First-principles data

Formula  Symmetry  System  experimental value  Theory  Remark  Result
ordered Ga0.5Al0.5  R-3m  Hg_Ga, 1/25 substitution  -  PBE+D3  doubtful  near-Fermi-level density of states (DOS, window half-width ≈ 0.4 eV) 0.370 states/eV per atom
ordered Sc0.5In0.5N  P4/mmm  (110) surface, d_slab = 4.6 Å  -  GGA-PBE  doubtful: it includes the strain energy of another functional's geometry  surface energy 0.81 J/m2
Na4MgTe2Cl2  I4/mmm  (100) surface, 11.8 Å film  -  HSEsol  -  electron affinity χ 2.71 eV
InSb  -  (10-10)-oriented slab, with a thickness of about 12 Å  -  PBE+D3  -  computed E_g (direct) 0.628 eV
Bi2GeS2Te2  -  P_S (6-fold site) in a sheet, 1/8 substitution  -  GGA-PBE  doubtful: it includes the strain energy of another functional's geometry  substitution energy 1.23 eV
Se2SnZn  R3m  nanosheet, 3-layer  -  HSE03  doubtful: the gap is so narrow that the bands may be crossed or inverted  computed E_g (direct) 0.474 eV
ordered W0.25Mo0.75C  P-6m2  O_C (next to 6 Mo), 1/12 substitution  -  GGA-PBEsol  -  length of lattice vector a 5.789 Å; c-axis length 2.815 Å; ⟨d_NN⟩ (dopant site, 6-fold coordination) 2.201 Å; volume change per atom -0.025 %
GeSi5  Imm2  (010) surface, 17.4 Å film, hydrogen-capped  -  GGA-PBEsol  -  film thickness t between the outermost non-hydrogen atom centers 15.47 Å; closest contact distance among atoms other than hydrogen 2.346 Å
AsCs2PSi  Ima2  -  -  GGA-PBE  -  computed band gap 1.20 eV
NiPtSi2  P4mm  -  -  LDA  doubtful: it includes the strain energy of another functional's geometry  formation energy per atom -0.56 eV/atom
SnGeSb4S3Te5  Pm  -  -  PBE0  doubtful: it includes the strain energy of another functional's geometry  ΔH_mix relative to Ge2Sb4S3Te5 (Pm) and Sn2Sb4S3Te5 (Pm) 7.983 meV/atom
orthorhombic ZnSb  Pbca  (001) surface, 4.0 Å film  -  r2SCAN+SOC  doubtful: it includes the strain energy of another functional's geometry  surface energy 0.43 J/m2
vacancy-ordered double perovskite Cs2SnCl6  Fm-3m  -  volume 30.97 Å³/atom (diffraction)  GGA-PBE  -  V/N 34.4 Å³ per atom
Br6IrRu  P-31m  V_Br^{0}, 24-atom supercell, elemental reference states  -  vdW-DF-cx  doubtful: it includes the strain energy of another functional's geometry  E_form 3.12 eV
Ba2O4Sn  -  (001)-oriented slab, thickness of about 13 Å, with substitution of the outermost Ba by Sr  -  GGA-PBEsol  -  IP 4.58 eV
Li2Pd4SnZn  R-3m  Sn_Zn^{0}, 32-site supercell  -  GGA-PBEsol  -  average outward breathing displacement of the defect's nearest neighbours 0.060 Å; maximum atomic displacement in the host lattice 0.076 Å